compound	space group	case	method	computed minimum vertical band gap [eV]	measured
AlOCl	Pmmn	-2% uniaxial strain along [100]	PBE+D3	5.952	-
cubic perovskite CdKF₃	-	-	DFT (PBEsol)	4.690	-
Na₃SbO₃	I4̄3m, cubic	at 3 GPa	DFT (PBEsol)	3.077	-
AlInN₂	R3m, rhombohedral	-	HSE06@PBE	1.789	Al0.5In0.5N (alloy, wurtzite, P63mc): optical gap 2.56 eV (film, sputtered on sapphire, degenerate n-type 10^20-10^21 cm-3, Burstein-Moss shifted)
SrZrO3	Pm-3m	on the lattice of SrRuO3	DFT (PBEsol)	3.522	-
cubic perovskite SnMgO₃	-	-	HSE06@PBE	3.511	-
Sn₂ZnMgO₆	Pm, monoclinic	+0.5% uniaxial strain along [010]	DFT (PBEsol)	0.385	-
rock-salt SrO	Fm3̄m, cubic	-	HSE06@PBE	5.057	smallest direct gap 5.79 eV (NaCl type, single crystal, 2 K, direct gap at X point)
Ga₃In₉Se₆TeS₅	P31m, trigonal	-3% biaxial strain in the (0001) plane, other dimensions held	PBE0@PBE	2.473	-
B1 ZnO	-	-	DFT (PBE)	2.310	ZnO (wurtzite, P63mc): band gap 3.35 eV (300 K, direct)
Al₂GaN₃	P3m1, trigonal	-	GW (G0W0 from PBE)	4.213	Al2GaN3 (alloy, P63mc): band gap 4.87 eV (film, optical transmittance and reflectance)
TiNaKF₆	F4̄3m, cubic	-	DFT (PBEsol)	4.795	-
GeHf₂N₄	Pm, monoclinic	-	HSE06@PBE	2.412	-
ZnMgO₂	Cm, monoclinic	-2% uniaxial strain along [100]	DFT (PBEsol)	1.869	ZnMgO2 (alloy, P63mc): band gap 4.5 eV (film)
cubic HfCaO₃	-	-	GW (G0W0 from PBE)	5.545	-
Cd₃SSeTe	Imm2, orthorhombic	-	PBE0@PBE	1.799	-